K2NiF4-type Ba2ZrO4 by HSE -> calculated E_gap 4.61 eV
tetragonal KBa2SbO (P4/mmm) by HSE -> calculated E_gap 0.83 eV
monoclinic lithium carbonate by HSE -> calculated E_gap 7.20 eV; vs observed: optical gap 7.5 eV (roughly, between 7.1 and 7.6 eV by the onset's assumed shape, at 295 K, by reflection electron energy loss spectroscopy)
Li2ThO3 (Immm) by r²SCAN -> calculated E_gap 2.00 eV
cubic lithium antimonide by r²SCAN -> calculated E_gap 1.10 eV; vs observed: band gap 1.25 eV (β)
tetragonal Ba2AlF7 (P4/nmm) by HSE -> calculated E_gap 7.64 eV
tetragonal barium magnesium orthosilicate (BaMgSiO4) (I-4) by HSE -> calculated E_gap 6.11 eV
RaSrB2O5 (P4/nbm) by HSE -> calculated E_gap 6.48 eV
BaSr2AlO4F (I4/mcm) by HSE -> calculated E_gap 6.12 eV
hexagonal Sc2CBr (P63/mmc) by r²SCAN -> calculated E_gap 0.00 eV
NdMn2Si2 (I4/mmm) by r²SCAN (remark: 4f levels left out) -> calculated E_gap 0.00 eV
rhombohedral CrVO3 (R3m) by r2SCAN+U -> calculated E_gap 0.00 eV
Heusler TiMnCo2 (Fm-3m) by r²SCAN -> calculated E_gap 0.00 eV